Calculated properties

AlBa6PbSb (space group P-6) was studied in r²SCAN, where its density equals 4.955 g/cm³, its mean distance to the nearest neighbour equals 3.607 Å, its lattice constant a equals 9.176 Å, its lattice constant c equals 5.422 Å and its mean distance from the Pb site to its 9 nearest neighbours equals 3.732 Å.
Ge2MnO6Re (space group Fm-3m) was studied in GGA-PBEsol (remark: doubtful), where its density equals 7.165 g/cm³, its mean distance to the nearest neighbour equals 2.057 Å, its lattice constant a equals 7.647 Å and its mean distance from the Ge site to its 12 nearest neighbours equals 2.704 Å.
Within r²SCAN, Ca2O6RuZn (space group I4/m) is found to have a density of 4.997 g/cm³, a mean distance to the nearest neighbour of 2.021 Å, a lattice constant a of 5.331 Å, a lattice constant c of 8.011 Å and a mean distance from the Ca site to its 12 nearest neighbours of 2.742 Å.
Co3AgCu2Au2 (space group R3m) was studied in GGA-PBEsol, where its density equals 12.58 g/cm³, its mean distance to the nearest neighbour equals 2.484 Å, its lattice constant a equals 4.220 Å, its lattice constant c equals 20.69 Å and its mean distance from the Co site to its first shell of neighbours equals 2.701 Å.
Within r²SCAN, CoFeGeRu (space group R3m) is found to have a density of 9.565 g/cm³ and a mean distance to the nearest neighbour of 2.533 Å.
Within r²SCAN, AlCu11 (space group C2/m) is found to have a density of 8.620 g/cm³, a mean distance to the nearest neighbour of 2.524 Å, a lattice constant a of 8.435 Å, a lattice constant b of 7.606 Å, a lattice constant c of 4.419 Å and a β of the conventional cell of 99.34 °.
C14H4Cl6N4 (space group P-1) was studied in r2SCAN+D3(BJ), where its density equals 1.918 g/cm³, its mean distance to the nearest neighbour equals 1.376 Å, its lattice constant a equals 5.761 Å, its lattice constant b equals 8.459 Å, its lattice constant c equals 8.972 Å and its mean distance from the Cl site to its first shell of neighbours equals 1.777 Å.
Li3S3TaTe (space group R3m) was studied in GGA-PBEsol, where its density equals 3.085 g/cm³, its mean distance to the nearest neighbour equals 2.380 Å, its lattice constant a equals 8.919 Å, its lattice constant c equals 9.976 Å and its mean distance from the Li site to its 6 nearest neighbours equals 2.742 Å.
ordered SrCuSn0.5Ge1.5 (space group Amm2) was studied in r²SCAN, where its density equals 6.048 g/cm³, its mean distance to the nearest neighbour equals 2.694 Å, its lattice constant a equals 4.304 Å, its lattice constant b equals 4.466 Å, its lattice constant c equals 18.25 Å and its mean distance from the Sn site to its 3 nearest neighbours equals 2.650 Å.
Within GGA-PBEsol, CsO4Rb2Re (space group I-42m) is found to have a density of 5.377 g/cm³ and a mean distance to the nearest neighbour of 2.210 Å.
Within HSE, RbPH (space group P1) is found to have a density of 2.223 g/cm³, a mean distance to the nearest neighbour of 1.917 Å, a lattice constant a of 5.313 Å, a lattice constant b of 6.317 Å, a lattice constant c of 6.259 Å and a mean distance from the Rb site to its first shell of neighbours of 3.383 Å.
Within r²SCAN, ordered Ga0.25In0.5Al0.25N (space group P4/mmm) is found to have a density of 7.223 g/cm³, a mean distance to the nearest neighbour of 2.220 Å, a lattice constant a of 4.450 Å, a lattice constant c of 4.440 Å and a mean distance from the Ga site to its 6 nearest neighbours of 2.223 Å.
Pd3Pt (space group P63/mmc) was studied in r²SCAN, where its density equals 14.13 g/cm³, its mean distance to the nearest neighbour equals 2.737 Å, its lattice constant a equals 5.485 Å, its lattice constant c equals 4.640 Å and its mean distance from the Pt site to its 12 nearest neighbours equals 2.775 Å.
Within r2SCAN+D3(BJ), C2Cl4N3Sb (space group Cmcm) is found to have a density of 2.678 g/cm³, a mean distance to the nearest neighbour of 1.663 Å, a lattice constant a of 7.608 Å, a lattice constant b of 13.46 Å, a lattice constant c of 7.981 Å and a mean distance from the Sb site to its 2 nearest neighbours of 2.028 Å.
C4Nb3 (space group Immm) was studied in r²SCAN, where its density equals 7.415 g/cm³, its mean distance to the nearest neighbour equals 1.999 Å, its lattice constant a equals 2.953 Å, its lattice constant b equals 3.800 Å, its lattice constant c equals 13.04 Å and its mean distance from the C site to its first shell of neighbours equals 2.053 Å.
Within GGA-PBEsol, CoMnRhSi (space group F-43m) (-3% isotropic strain within the (001) plane) is found to have a density of 8.628 g/cm³, a mean distance to the nearest neighbour of 2.486 Å, a shortest distance from Si to its first shell of neighbours of 2.486 Å, a longest distance from Si to its first shell of neighbours of 2.486 Å and a strain normal to the (001) plane of 4.807 %.
Within r²SCAN, Ag5F4I (space group I4/m) is found to have a density of 7.167 g/cm³, a mean distance to the nearest neighbour of 2.351 Å, a lattice constant a of 7.989 Å and a lattice constant c of 5.388 Å.
Cd3SeTe2 (space group Immm) was studied in r²SCAN, where its density equals 7.006 g/cm³, its mean distance to the nearest neighbour equals 2.918 Å, its lattice constant a equals 4.180 Å, its lattice constant b equals 5.984 Å, its lattice constant c equals 12.72 Å and its mean distance from the Cd site to its 6 nearest neighbours equals 2.985 Å.
La4NbSe2S (space group Fmmm) was studied in r²SCAN, where its density equals 6.159 g/cm³, its mean distance to the nearest neighbour equals 2.980 Å, its lattice constant a equals 8.217 Å, its lattice constant b equals 12.03 Å, its lattice constant c equals 18.30 Å and its mean distance from the Nb site to its 6 nearest neighbours equals 3.024 Å.
Within GGA-PBEsol, OPbTeZn (space group P63mc) is found to have a density of 7.633 g/cm³, a mean distance to the nearest neighbour of 2.230 Å, a lattice constant a of 4.105 Å, a lattice constant c of 12.40 Å and a mean distance from the Pb site to its 3 nearest neighbours of 2.467 Å.
Within GGA-PBEsol, InIr2U2 (space group P4/mbm) is found to have a density of 16.22 g/cm³, a mean distance to the nearest neighbour of 2.779 Å, a lattice constant a of 7.599 Å, a lattice constant c of 3.457 Å and a mean distance from the Ir site to its 9 nearest neighbours of 2.871 Å. In the lab, InIr2U2 (P4/mbm) shows a = 7.596 Å (X-ray diffraction).
Within GGA-PBEsol, Cu2PbS2Se (space group Cc) is found to have a density of 6.111 g/cm³, a mean distance to the nearest neighbour of 2.329 Å, a lattice constant a of 6.843 Å, a lattice constant b of 11.84 Å, a lattice constant c of 6.811 Å and a β of the conventional cell of 109.9 °.
Within r²SCAN, Nb2O8VW (space group Cmmm) (remark: not the ground state) is found to have a density of 6.721 g/cm³, a mean distance to the nearest neighbour of 1.960 Å, a lattice constant a of 6.741 Å, a lattice constant b of 6.814 Å, a lattice constant c of 5.902 Å and a mean distance from the V site to its 6 nearest neighbours of 2.034 Å.
Within r²SCAN, MgZnInAl2 (space group I4mm) is found to have a density of 4.284 g/cm³, a mean distance to the nearest neighbour of 2.644 Å, a lattice constant a of 4.071 Å, a lattice constant c of 12.09 Å and a mean distance from the In site to its 5 nearest neighbours of 2.764 Å.